orthorhombic InGaO3 in #33 by SevenNet-0 (machine-learned potential) -> volume 11.1 Å³ per atom [experiment: InGaO3 (P63/mmc): volume = 11.42 Å³/atom (diffraction)]